DFT results

formula & symmetry & case & lab value & theory & remark & cell volume per atom [Å^3/atom] \\
\hline
α-perfluoromethane & - & at 4 GPa & CF4 (C2/c) at ambient pressure: volume = 13.32 Å³/atom (diffraction) & r²SCAN+D3(BJ) & - & 10.1 \\
Al6 Co1 La1 & No. 123 & - & - & r²SCAN & - & 18.5 \\
Cl1 Cs1 O2 & No. 63 & under biaxial strain of -3% in the (100) plane & - & PBEsol & - & 22.1 \\
indium metal (In) & No. 205 & - & In (I4/mmm): volume = 25.49 Å³/atom (diffraction) & r²SCAN & - & 27.0 \\
Ca2Cu2ZnO2S2 & I4/mmm & - & - & PBEsol & - & 14.1 \\
Co6 Cu2 Ir1 Ru6 & No. 8 & uniaxial strain ε = +1.6% along [001] & - & PET-OMat-S (machine-learned potential) & not the ground state & 12.7 \\
Nb2O5 & P-1 & at 8 GPa & Nb2O5 (C2/c) at ambient pressure: volume = 11.91 Å³/atom (diffraction) & rev-vdW-DF2 & - & 10.8 \\
Sc4P2SbAsO16 & Immm & +1.2% uniaxial strain along [010] & - & SevenNet-l3i5 (machine-learned potential) & - & 10.7 \\
C3S8 & P-1 & - & volume = 20.98 Å³/atom (diffraction) & MACE-MPA-0+D3(BJ) (machine-learned potential) & - & 20.1 \\
H8 Mn3 O12 P2 & No. 14 & - & - & CHGNet 0.3.0 (machine-learned potential) & not the ground state & 9.6 \\
In2 Ni2 Sr1 & No. 12 & - & - & PET-OMat-S (machine-learned potential) & - & 21.8 \\
YScGa2O6 & P-3 & - & - & PBEsol & - & 11.5 \\